Calculated properties

formula	space group	case	theory	remark	result	measured
orthorhombic ScAg2CoF7	No. 74	-	BLYP	not the ground state	calculated largest eigenvalue gap in the neighborhood of the Fermi level 0.464 eV	-
monoclinic Zr3S2Se4	No. 12	freestanding sheet, 1 layer	TM	-	calculated minimum direct band gap 0.891 eV	-
AgAlSiSe4	I-4	Mn substituting for Ag, 1 in 5	DFT-HSE06	doubtful: it includes the strain energy of another functional's geometry	substitution energy 0.5 eV	-
orthorhombic Ni5B3	No. 69	Au incorporated on the Ni sublattice (4-fold site), 1 in 20	DFT-r2SCAN	-	average DOS within approximately ±0.4 eV of the Fermi level 0.487 states/eV per atom	-
tetragonal Hf3Ru2Ni	No. 123	-	DFT-PBEsol	-	average DOS within approximately ±0.4 eV of the Fermi level 0.628 states/eV per atom; isotropic shear modulus μ (Hill approximation) 78.72 GPa; polycrystalline Young's modulus (Hill) 207.9 GPa; elastic stiffness constant C11 333.9 GPa; elastic stiffness constant C12 124.6 GPa; elastic stiffness constant C13 138.0 GPa	-
MgCr5S8	I-4m2	neutral Cr vacancy (6-fold site), 28-atom cell, from the pure elements	TM	doubtful: it includes the strain energy of another functional's geometry	E_f 2.8 eV	-
BaAgVTe3	P21/m	-	DFT-PBEsol	-	cell volume per atom 28 Å³/atom	-
RuCuAl2	Fm-3m	(110) surface, 6.3 Å film	DFT-HSE06	-	calculated band-gap energy 0.0 eV	-
tetragonal MgIrZn2(100) surface	No. 139	7.6 Å film	DFT-HSE06	-	calculated band-gap energy 0.0 eV	-
triclinic MgHg2Se2S	No. 1	-	B3PW91	-	calculated band-gap energy 1.3 eV	-
GaAl7Sb2As6	Pmm2	-	DFT-r2SCAN	-	effective mass of electrons 0.12 m₀	-
monoclinic ordered Hg0.25Zn0.75Te	No. 6	neutral Te-site vacancy (site 4 of 4), 32-atom cell, from the pure elements	DFT-HSE06	doubtful: it includes the strain energy of another functional's geometry	E_f 1.7 eV	-
orthorhombic InAl2P2Sb	No. 44	-	r2SCAN+D3(BJ)-ATM	-	formation energy per atom -0.4 eV per atom	-
cubic Co8N(111) surface	No. 225	16.4 Å film	PBEsol+DMFT	-	largest persistent d-electron local moment in the paramagnet 1.545 μ_B; maximum equal-time d-shell moment 1.865 μ_B; QP mass enhancement 2.600	-
A-type diterbium trioxide	-	-	TM	-	average DOS within approximately ±0.2 eV of the Fermi level 1.984 states/eV per atom; near-E_F spin polarization -100 %; max. atomic spin moment m_s 5.778 μ_B	-
rock-salt CaTe	Fm-3m	-	DFT-PBEsol	-	incompressibility 41 GPa	bulk modulus 41.8 GPa (high-pressure X-ray diffraction)
monoclinic In2SnBr2I2(001) surface	No. 12	15.0 Å film	DFT-r2SCAN	-	electron affinity (EA) 3.2 eV	-
orthorhombic Ca2Zn3Ga4Sn	No. 21	Cd incorporated on the Zn sublattice (8-fold site), 1 in 9	BEEF-vdW	-	average DOS within approximately ±0.4 eV of the Fermi level 0.269 states/eV per atom	-
KRb3CdP2	R3m	-	DFT-r2SCAN	-	isotropic shear modulus μ (Hill approximation) 7.37 GPa; polycrystalline Young's modulus (Hill) 19.16 GPa; mixing energy relative to Rb4CdP2 and K4CdP2 in the R-3m structure 6.249 meV per atom; Poisson's ratio (Voigt–Reuss–Hill average) 0.300; isotropic aggregate V_P 3.025 km/s; transverse wave speed c_T in a polycrystalline solid 1.616 km/s	-
tetragonal Zr2PdSi2	No. 127	neutral interstitial Si, 40-atom cell, from the pure elements	MS0	doubtful: it includes the strain energy of another functional's geometry	E_f 1.4 eV	-
tetragonal CaRhGa3	No. 107	Si incorporated on the Ga sublattice (8-fold site), 1 in 15	TM	-	average DOS within approximately ±0.4 eV of the Fermi level 0.478 states/eV per atom	-
cubic RaHfO3	No. 221	K incorporated on the Ra sublattice, 1 in 8	DFT-r2SCAN	-	lattice parameter a 4.198 Å; average distance from the dopant site to its 12 nearest neighbors 2.991 Å; relative change in volume per atom -0.532 %	-
rhombohedral LaIr2PdAl4	No. 166	-	DFT-PBEsol	-	lowest optical phonon frequency at Γ (imaginary shown as negative) 88.59 cm⁻¹	-
orthorhombic ordered Ga0.4Al0.6P0.6Sb0.4(100) surface	No. 44	8.1 Å film	DFT-HSE06	-	E_vac − E_VBM 5.7 eV	-